Task: estimate the MACE-MPA-0+D3(BJ) (machine-learned potential) result for PbSb2SnO6 [R3, No. 146].
Answer: B0 31 GPa

Q: What does DFT-PBEsol give for Ga2AlSbTe3 [Cm, No. 8]?
A: The E_f is -0.24 eV/atom.

Q: What does DFT-PBEsol give for chalcopyrite MgSiAs2 [I-42d] (+1.8% shear strain between [001] and [100]) (remark: without LO-TO splitting)?
A: The highest-frequency Γ mode without LO–TO splitting is 389 1/cm.

Q: What does DFT-PBEsol give for Ba2SiGeO6 [P21, No. 4]?
A: The Debye temperature (elastic) is 313.6 K and the hole effective mass (harmonic mean over directions) is 5.000 m_0.

Q: What does SevenNet-l3i5 (machine-learned potential) give for MgGe4Se5 [C2/m, No. 12] (remark: without LO-TO splitting)?
A: The highest-frequency Γ mode without LO–TO splitting is 188 1/cm.

Q: What does DFT-r2SCAN give for Ag2InAlS2Se2 [C2, No. 5]?
A: The highest phonon frequency at q = 0 for the cell used in the calculation is 423.3 1/cm.

Q: What does r2SCAN+D3(BJ) give for CB4Cl6O [R3m] (remark: without LO-TO splitting)?
A: The highest-frequency Γ mode without LO–TO splitting is 2195 1/cm.

Task: estimate the vdW-DF3-opt1 result for Ca3GaN [Pm-3m, No. 221].
Answer: near-Fermi-level density of states (DOS, window half-width ≈ 0.2 eV) 0.754 states/eV per atom

Task: estimate the DFT-r2SCAN result for Ca2AuSb [Fm-3m, No. 225] (remark: without LO-TO splitting).
Answer: highest-frequency Γ mode without LO–TO splitting 179 1/cm

Q: What does DFT-HSE06 give for CrZrCN [R3m, No. 160] (remark: not the ground state)?
A: The elastic stiffness coefficient c13 is 106.1 GPa, the elastic stiffness coefficient c33 is 405.2 GPa, the elastic stiffness coefficient c44 is 176.7 GPa, the maximum spin magnetic moment on a single atom is 2.695 Bohr magnetons, the ν (Hill average) is 0.188 and the longitudinal sound velocity vl (polycrystalline) is 8.542 km/s.

Q: What does r2SCANh give for NaSrAlH6 [F-43m, No. 216] (+1.5% [001]/[110] shear strain)?
A: The calculated lowest direct bandgap is 3.805 eV, the energy difference ΔE with respect to the unstrained lattice is 0.211 meV/atom and the shear stress τ is 0.402 GPa.

Q: What does DFT-r2SCAN give for Sc2AlN3 [P-3m1] (+2.4% biaxial strain in the (0001) plane, other dimensions held)?
A: The energy difference ΔE with respect to the unstrained lattice is 20.07 meV/atom and the mean in-plane normal stress in the tension-positive convention is 12.68 GPa.

Task: estimate the DFT-r2SCAN result for TiNbSb [I4/mmm, No. 139].
Answer: cell volume per atom 19.5 Å³/atom

Q: What does MS2 give for Ta2Pb [I4/mmm, No. 139] (-3.6% biaxial strain parallel to (110))?
A: The near-Fermi-level density of states (DOS, window half-width ≈ 0.2 eV) is 0.390 states/eV per atom, the average vF is 5.231 10⁵ m/s, the energy difference ΔE with respect to the unstrained lattice is 58.80 meV/atom and the mean in-plane normal stress in the tension-positive convention is -14.77 GPa.

Task: estimate the DFT-r2SCAN result for half-Heusler TiPtGe [F-43m, No. 216].
Answer: a 5.947 Å, volumetric mass density 9.965 g/cc, mean NN distance 2.575 Å, minimum first-shell distance around Pt 2.575 Å and largest Pt–ligand distance in the first coordination shell 2.575 Å
Experiment gives TiPtGe (F-43m) a = 5.935 Å (powder, diffraction).

Q: What does TPSS give for AlB2-type MgB2 [P6/mmm] (+3% uniaxial strain along [11-20], other dimensions held)?
A: The near-Fermi-level density of states (DOS, window half-width ≈ 0.2 eV) is 0.237 states/eV per atom and the average vF is 8.174 10⁵ m/s.